We ran PET-OMat-S (machine-learned potential) on Mn2Fe2PdNi3 (space group P4mm) (+1.5% uniaxial strain along [001], other dimensions held) and found that its strain-induced change in total energy is 1.937 meV atom⁻¹ and its uniaxial stress σ (positive in tension) is 3.250 GPa. When VCl3 (space group R-3) (+1% biaxial strain in the (0001) plane) is calculated with rVV10 (remark: not the ground state), the magnetic moment per atom is 0.00 Bohr magnetons per atom. We ran PBE+D3(BJ) on Mo2S3Se (space group P3m1) and found that its incompressibility is 61 GPa. When ZrSiO4 (space group P21212) is calculated with DFT (r2SCAN), the theoretical minimum vertical band gap is 3.741 eV. When HfTaCN (space group R3m) is calculated with PET-MAD-S 1.6 (machine-learned potential), the formation energy per atom is -1.28 eV atom⁻¹. We ran DFT (r2SCAN) on Pb (space group I41/amd) and found that its density of states N(E) averaged over approximately EF ± 0.2 eV is 0.561 states/eV per atom and its avg. Fermi velocity vF is 12.57 10⁵ m/s. We ran PBE0@PBE on InGaAl2O6 (space group Cm) and found that its theoretical minimum vertical band gap is 5.324 eV. When WMo3S8 (space group Pmm2) is calculated with GFN1-xTB (tight binding) (remark: doubtful: it relaxed to a cell whose proportions differ from the given one's by over 8%), the electron effective mass m* is 0.83 m0. We ran DFT (PBEsol) on WNbCN (space group P4/mmm) (on the lattice of TiNbCN) and found that its average distance from each atom to its closest neighbor is 2.163 Å and its W-site bond length averaged over the 6 nearest neighbours is 2.171 Å. When TiTaSi4 (space group Amm2) is calculated with DFT (LDA), the ρ is 6.742 g/cc, the average distance from each atom to its closest neighbor is 2.486 Å, the lattice parameter a is 3.553 Å, the unit-cell parameter b is 3.503 Å, the lattice constant c is 13.50 Å and the Ta-site bond length averaged over the 10 nearest neighbours is 2.680 Å. When CoCu2Ag3In6 (space group P2/m) is calculated with PET-OMat-S (machine-learned potential), the volume per atom is 21.0 Å^3/atom. When WTi2VSi4 (space group Pmm2) (-0.75% biaxial strain in the (001) plane) is calculated with SevenNet-l3i5 (machine-learned potential) (remark: doubtful: it relaxed to a cell whose proportions differ from the given one's by over 8%), the strain-induced change in total energy is 1.464 meV atom⁻¹ and the mean in-plane stress σ∥ (positive = tensile) is -2.178 GPa. We ran GFN1-xTB (tight binding) on Pb5SeTe4 (space group R-3m) (-4.5% uniaxial strain along [11-20], other dimensions held) and found that its strain-induced change in total energy is 32.41 meV atom⁻¹ and its uniaxial stress σ (positive in tension) is -7.905 GPa. When Ge2CO6 (space group C2) is calculated with PBE+rVV10L, the electron effective mass m* is 0.51 m0. We ran DFT (PBE) on CuCo2P2I2 (space group F-43m) and found that its volume per atom is 21.5 Å^3/atom. We ran EAM (force field) on Co4Cu3Al7 (space group P3m1) (-0.8% uniaxial strain along [11-20]) (remark: doubtful: it relaxed to a cell whose proportions differ from the given one's by over 8%) and found that its strain-induced change in total energy is 0.239 meV atom⁻¹ and its uniaxial stress σ (positive in tension) is -0.693 GPa. We ran revPBE on BaSrRu2O6 (space group Amm2) (+1.5% biaxial strain in the (100) plane) and found that its density of states N(E) averaged over approximately EF ± 0.2 eV is 0.568 states/eV per atom, its spin polarization near the Fermi level is -6.09 % and its highest spin moment of any atom is 0.437 μB. When Li2W2O7 (space group P-1) (+2% biaxial strain in the (001) plane, other dimensions held) is calculated with optB88-vdW, the theoretical E_gap is 3.58 eV. Experimentally, unstrained Li2W2O7 (P-1) has a band gap of 4.03 eV (powder, UV-Vis diffuse reflectance). When Pb2ZrSnO6 (space group Pmm2) is calculated with DFT (PBEsol), the electron effective mass m* is 0.34 m0. We ran MS2 on Ga3Al3N4As2 (space group Pmm2) (+2% uniaxial strain along [010]) and found that its theoretical E_gap is 0.00 eV. We ran DFT (PBE) on GeSi2O6 (space group C2) and found that its volume per atom is 13.7 Å^3/atom. We ran rev-vdW-DF2 on alpha-AuO2F6 (+4.5% biaxial strain in the (001) plane, other dimensions held) (remark: doubtful: the average over energy may be far from the value at the Fermi level itself, and can even change the other way) and found that its density of states N(E) averaged over approximately EF ± 0.2 eV is 1.073 states/eV per atom. We ran vdW-DF-C09 on a freestanding sheet of In2SbBr (on the lattice of In2SbCl) and found that its electron effective mass m* is 0.35 m0. We ran DFT (r2SCAN) on MgAg2Cd (space group Fm-3m) and found that its C44 is 55.28 GPa and its Poisson's ratio (Voigt–Reuss–Hill average) is 0.361.